{"compound": "SnZr3O8", "space_group": "Pm-3m, #221", "method": "AM05", "volume [Å³ per atom]": 10.9}
{"compound": "ScNbCS", "space_group": "R3m", "method": "PBEsol", "volume [Å³ per atom]": 13.9}
{"compound": "SrZn2N2", "space_group": "P2/m", "system": "-1.6% uniaxial strain along [100]", "method": "r2SCAN", "volume [Å³ per atom]": 14.8}
{"compound": "Sc3InN4", "space_group": "Pmmm", "method": "MACE-MPA-0 (machine-learned potential)", "volume [Å³ per atom]": 11.8}
{"compound": "Nb2Ti2HfN5", "space_group": "R-3m, #166", "system": "ε_[11-20] = -2.4%, uniaxial", "method": "PBEsol", "volume [Å³ per atom]": 10.1}
{"compound": "carborundum", "space_group": "Pmma, #51", "system": "at 4 GPa", "method": "RPBE", "volume [Å³ per atom]": 10.7, "lab value": "SiC (R3m) at ambient pressure: volume = 10.35 Å³/atom (diffraction)"}
{"compound": "aluminum orthotantalate", "space_group": "Pnc2, #30", "method": "PET-OMat-S (machine-learned potential)", "volume [Å³ per atom]": 10.4, "lab value": "AlTaO4 (C2/m): volume = 11.73 Å³/atom (diffraction)"}
{"compound": "MgCd2Se3", "space_group": "Imm2", "method": "PBEsol", "volume [Å³ per atom]": 27.5}
{"compound": "inverse Heusler AlCoMn2", "system": "biaxially strained by +2.4% in the (001) plane", "method": "r2SCAN", "remark": "doubtful", "volume [Å³ per atom]": 13.2}
{"compound": "Bi4Ga4CdNi", "space_group": "C222, #21", "system": "at 4.5 GPa", "method": "SevenNet-0 (machine-learned potential)", "volume [Å³ per atom]": 23.3}
{"compound": "NbTaGe2", "space_group": "R-3m, #166", "method": "LDA", "volume [Å³ per atom]": 17.3}
{"compound": "TaMoSe2Te2", "space_group": "P3m1", "method": "LDA", "volume [Å³ per atom]": 22.8}
{"compound": "Zr3Si3Sb8", "space_group": "P-6, #174", "method": "PBEsol", "volume [Å³ per atom]": 23.4}
{"compound": "CdAuGe8", "space_group": "Cmmm, #65", "method": "PW91", "volume [Å³ per atom]": 21.8}
{"compound": "GeSi7C7Sn", "space_group": "P3m1, #156", "system": "ε_[0001] = +1%, uniaxial", "method": "LDA", "volume [Å³ per atom]": 11.9}
{"compound": "BiTaTe4", "space_group": "Pmn21", "method": "PBE+D3(BJ)", "volume [Å³ per atom]": 30.5}